Computed values

| Crystal | Space group | Method | Volume [Å^3/atom] | expt. |
|---|---|---|---|---|
| NaCaCoF6 | P-31c | r²SCAN+U | 13 | - |
| hexagonal TiGa2ZnO6 | P6_3mc | r2SCAN | 11 | - |
| orthorhombic InPt3As5 | Pca2_1 | r²SCAN+rVV10 | 18 | - |
| orthorhombic LiSi2N3 | Cmc2_1 | PBE0 | 10 | - |
| rhombohedral Be2SbO3F | R3 | r²SCAN+rVV10 | 12 | - |
| orthorhombic Bi2Se3 | - | r²SCAN+rVV10 | 28 | volume 28.11 Å³/atom (diffraction) |
| Co3WN5 | P3m1 | r2SCAN | 10 | - |
| triclinic CoCO3F | P-1 | r²SCAN+U+rVV10 | 11 | - |
| triclinic PdTi2BaAs4 | P-1 | r2SCAN | 21 | - |
| orthorhombic Ru3Te5 | Cmc2_1 | r²SCAN+rVV10 | 22 | - |
| trigonal Bi2VLu | P-3m1 | r²SCAN+rVV10 | 27 | - |
| LuGa3O6 | P21/c | r²SCAN+rVV10 | 10 | - |
| CoMoF7 | P21/m | r²SCAN+U+rVV10 | 15 | - |
| Ge2S4F | P21/c | r2SCAN | 25 | - |
| triclinic GaAg3SrSe4 | P1 | r2SCAN | 25 | - |
| monoclinic K2VO9Se2 | Cc | r2SCAN | 16 | - |